DFT results

Pd2Ni2SiGe3 (Pm), -1% biaxial strain in the (001) plane by PBE → volume 14.7 Å³/atom
TaN (tantalum mononitride) (P63mc) by PET-OMAD-S (machine-learned potential) (remark: without LO-TO splitting) → highest zone-center phonon frequency 625 cm-1
TlBr (thallous bromide) (F-43m) by PBE (remark: without LO-TO splitting) → highest zone-center phonon frequency 70 cm-1; vs expt.: TlBr (Pm-3m): zone-centre TO phonon 43 cm⁻¹ (table mostly at 300 K)
Hg2Cd4SeTe5 (P3m1), biaxially strained by -1.2% in the (0001) plane by PBEsol → energy relative to the unstrained cell 2.488 meV/atom, mean in-plane stress, positive in tension -0.923 GPa
α-Si3N4 (P31c) by PBEsol → volume 10.5 Å³/atom; vs expt.: volume 10.49 Å³/atom (diffraction)
NbZrCN (R3m), +2% uniaxial deformation along [11-20] by PET-MAD-S 1.6 (machine-learned potential) → volume 11.9 Å³/atom
cadmium zinc telluride (Cd2ZnTe3) (I-4m2), under 4 GPa by HSE06@PBE → calculated band gap 1.92 eV
α-quartz SiO2 (P3221), +2% uniaxial strain along [0001] by PBE (remark: doubtful) → hole mass (harmonic mean over directions) 3.566 m_e